{"formula": "trigonal C1 Hf2 N4", "sg": "P-3m1", "xc": "GGA-PBEsol", "remark": "without LO-TO splitting", "top zone-centre optical mode [1/cm]": 2122}
{"formula": "wurtzite BAs", "sg": "P63mc", "case": "at 12 GPa", "xc": "r²SCAN", "remark": "without LO-TO splitting", "top zone-centre optical mode [1/cm]": 774, "experiment": "BAs (zinc blende, F-43m) at ambient pressure: highest zone-centre phonon = 698 cm⁻¹ (single crystal, 294 K, Raman spectroscopy)"}